Computed values

At the HSE06 level, Cs₂InCrCl₆ (Fm3̄m) (remark: not the ground state) shows a largest atomic spin magnetic moment of 2.921 μB.

At the HSE06 level, Sr₂LaFe₃O₉ (P3̄m1) shows a largest atomic spin magnetic moment of 3.894 μB. In the lab, Sr2LaFe3O9 (P-3c1) shows an ordered moment of 3.28 μB (for Fe, 5 K, neutron powder diffraction).

According to r2SCAN, the (110) SrV₃O₈ surface (C2/m) (4.7 Å thick) has a largest atomic spin magnetic moment of 0.822 μB.

At the HSE06 level, AmP (Fm-3m) shows a largest atomic spin magnetic moment of 5.953 μB.

At the HSE06 level, the (001) surface of Tl2ReCl2Br4 (C2/m) (5.9 Å film) (remark: not the ground state) shows a largest atomic spin magnetic moment of 2.106 μB.

According to r2SCAN+rVV10, a Mo_As center in NaMgAsO₄ (I4̄) (1/5 substitution) (remark: doubtful: the result may have an error that comes from the set-up or the analysis) has a largest atomic spin magnetic moment of 0.539 μB.

At the LDA level, an As_S center in K₂Na₂SSe (P4mm) (1/4 substitution) (remark: doubtful: differences from other cells or methods may come from unequal k-meshes, smearings or other settings) shows a largest atomic spin magnetic moment of 0.307 μB.

At the vdW-DF-cx level, a 2D sheet of FeGeOSe (Pca2₁) (2-layer slab) (remark: not the ground state; doubtful: the cells may differ in a second way, such as a distortion that only some of them made, so their differences needn't come from the stated change) shows a largest atomic spin magnetic moment of 3.483 μB.

According to PBEsol, U2N2ICl (P4mm) has a largest atomic spin magnetic moment of 1.971 μB.

According to BLYP, a Mn_Ti center (site 2 of 2) in La₄Ti₃O₁₂ (R3̄) (1/6 substitution) (remark: doubtful: differences from other cells or methods may come from unequal k-meshes, smearings or other settings) has a largest atomic spin magnetic moment of 2.525 μB.

At the HSE12s level, TiVO₄ (P2₁2₁2₁) shows a largest atomic spin magnetic moment of 0.839 μB.

According to HSE06, the (0001) hexagonal HoH₃O₃ surface (3.5 Å thick) has a largest atomic spin magnetic moment of 3.933 μB.

At the BEEF-vdW level, TiMnO₄ (P2₁/c) shows a largest atomic spin magnetic moment of 2.607 μB.

At the HISS level, AmOBr (P4/nmm) shows a largest atomic spin magnetic moment of 5.385 μB.

According to r2SCAN+D3(BJ), Cs₂Cu₃HfF₁₂ (R3̄m) (remark: not the ground state) has a largest atomic spin magnetic moment of 0.799 μB.

According to HSE06, CsRbGd₂Se₄ (P2/m) has a largest atomic spin magnetic moment of 6.872 μB.

At the TASK level, cotunnite-type EuCl₂ shows a largest atomic spin magnetic moment of 6.630 μB.

At the HSE06 level, the (100) surface of Cs2IrFCl5 (I4mm) (3.6 Å film) shows a largest atomic spin magnetic moment of 0.589 μB.

According to r2SCAN, MnCuO₂ (I4₁22) has a largest atomic spin magnetic moment of 3.227 μB. Experiment gives MnCuO2 (triclinic, magnetically ordered, P-1) an ordered moment of 3.05 μB (powder, for Mn, earlier neutron diffraction).

According to HSE12, the (001) VOF surface (P4₁2₁2) (6.1 Å thick) has a largest atomic spin magnetic moment of 1.634 μB.

According to MS0, YMoO₄ (I4₁/amd) has a largest atomic spin magnetic moment of 0.730 μB.

At the r2SCAN level, Li₂VF₆ (P4₂/mnm) shows a largest atomic spin magnetic moment of 0.836 μB.

At the EV93 level, the (112̄0) A-Gd₂O₃ surface (3.7 Å thick) shows a largest atomic spin magnetic moment of 6.746 μB.

According to HISS, NbCr₂Se₆ (C2/m) has a largest atomic spin magnetic moment of 3.123 μB.

At the TASK level, Cd₄MnS₄Se (I4̄) shows a largest atomic spin magnetic moment of 4.431 μB.

According to r2SCAN+rVV10, CsScMnBr₆ (P312) has a largest atomic spin magnetic moment of 4.621 μB.

At the r2SCAN level, a V_K[0] center in RbKAuSb (P2₁/m) (calculated in a cell of 32 atoms) (remark: doubtful: the result may have an error that comes from the set-up or the analysis) shows a largest atomic spin magnetic moment of 0.089 μB.

At the HSE06 level, the (010) LaCrOSe₂ surface (C2/m) (3.9 Å thick) shows a largest atomic spin magnetic moment of 2.979 μB.

At the r2SCAN+D3(BJ) level, a neutral H vacancy in InHS (P-1) (24-atom cell) (remark: doubtful: differences from other cells or methods may come from unequal k-meshes, smearings or other settings) shows a largest atomic spin magnetic moment of 0.256 μB.

At the PBEsol level, a neutral V-on-Mo antisite (site 1 of 2) in VMo2CrN4 (P3m1) (32-atom cell) (remark: doubtful) shows a largest atomic spin magnetic moment of 1.052 μB.

According to r2SCAN, a neutral Nb vacancy in FeNbF6 (Fm-3m) (32-atom cell) (remark: doubtful: the result may have an error that comes from the set-up or the analysis) has a largest atomic spin magnetic moment of 3.784 μB.

According to vdW-DF2, CaMnF₅ (C2/c) (remark: not the ground state) has a largest atomic spin magnetic moment of 3.617 μB.